Simulation summary

Crystal; Symmetry; System; Method; Remark; Computed VBM–CBM gap [eV]; observed
InAlO3; R32; (0001) biaxial strain, ε = -4.5%; PBE+D4; -; 2.97; -
ZnGeTi2O6; R3; (0001) biaxial strain, ε = -3%; HSE03; -; 1.73; -
kyanite (Al2SiO5); -; at p = 1.5 GPa; PBEsol; -; 5.61; Al2SiO5 (kyanite, P-1) at ambient pressure: band gap = 9.4 eV (300 K, normal-incidence specular reflectance)
rhombohedral Bi2Se3; -; -; LDA; doubtful: the gap is so narrow that the bands may be crossed or inverted; 0.04; optical gap = 0.29 eV (295 K, onset of interband absorption in infrared transmittance)
Pd5NiTe6; P-3m1; -; r2SCAN; -; 0.00; -
h-BN; P63/mmc; -; r2SCAN; -; 4.10; band gap = 5.9 eV (hexagonal)
WReTe4; P-6m2; at p = 4.5 GPa; r2SCAN; -; 0.00; -
B2NP; R3m; Pm order with 50% unlike pairs; HSEsol; -; 1.05; -
GeS; R3m; (0001) biaxial strain, ε = +0.75%; r2SCAN; doubtful: it relaxed to a cell whose proportions differ from the given one's by over 8%; 0.61; unstrained GeS (Pnma): band gap = 1.77 eV (298 K)
Hg6SSe5; P3m1; in the Cd6SSe5 lattice; PBEsol; -; 0.00; -
Cs4Au6S5; P31m; +1.5% uniaxial deformation along [0001]; PBEsol; -; 2.20; -
ZrCoSb; F-43m; in the ZrCoBi lattice; TASK; -; 1.31; -
ordered Hg0.5Zn0.5Se0.25Te0.75; R3m; -; r2SCAN; -; 0.00; -
half-Heusler ScPtSb; -; -; GW (G0W0 from PBEsol); -; 0.84; -
ordered YIn1.5Al0.5N3; Amm2; -; WC; -; 0.48; -
CsCl-type FeAl; -; (001) biaxial strain, ε = +0.8%; LDA; -; 0.00; unstrained FeAl (Pm-3m): band gap = 0 eV (metallic, no gap)
ScInAlN3; P3m1; -4.5% uniaxial strain along [1-100], other dimensions held; HSE06; -; 2.68; -
Al2S3; R3; -; GW (G0W0 from PBE); -; 3.36; Al2S3 (P61): band gap = 4.1 eV
WAl4; Cm; -0.5% biaxial strain in the (010) plane; PBE; -; 0.00; -
Ga2BP3; Imm2; at p = 20 GPa; PBE0@PBE; -; 1.82; -
Li4Sr; P63/mmc; +1.2% uniaxial deformation along [0001]; PBE; -; 0.00; -
CsBaSb4; Pm; ε_biax = +1% in the (100) plane, all other strains zero; PBE; -; 0.00; -
Ga3PAsSb; Imm2; -1.2% uniaxial deformation along [001]; HSE06@PBE; -; 1.04; -
ordered InGa0.5Al0.5S3; P-6m2; at p = 1 GPa; HSE06@PBE; -; 1.10; -
zircon-type ScPO4; -; (001) biaxial strain, ε = -1%; PBE; -; 4.57; unstrained ScPO4 (I41/amd): optical gap = 7.5 eV (powder, exciton peak in VUV luminescence excitation spectrum)
zinc-blende AgI; -; (001) biaxial strain, ε = +1.5%; PBE; -; 1.31; unstrained AgI (zincblende, F-43m): band gap = 2.8 eV
ordered W0.25Mo0.75S0.75Se1.25; P3m1; +4.5% shear, axes [0001] and [1-100]; HSEsol; -; 0.74; -
ordered W0.8Mo0.2N; Cm; -; WC; -; 0.00; -
stannite Cu2MnSnS4; I-42m; (001) biaxial strain, ε = +1.5%; r2SCAN; -; 0.00; unstrained Cu2MnSnS4 (stannite, I-42m): band gap = 1.59 eV (direct)
GaSb3SeTe5; Imm2; +2% strain along the [010] axis, no transverse cell relaxation; PBEsol; -; 0.00; -
ordered Sn0.25Ge0.75O2; C2/m; in the SnSi3O8 lattice; PBEsol; -; 2.90; -
SnO2; P6222; -; HSEsol; -; 3.46; SnO2 (P42/mnm): band gap = 3.6 eV (300 K, optical)